First-principles data

When Zr (Im-3m) is measured, the volume is 23.72 Å³/atom (diffraction). Within DFT (PBEsol), fcc Zr is found to have a mean atomic volume of 22.2 A^3/atom.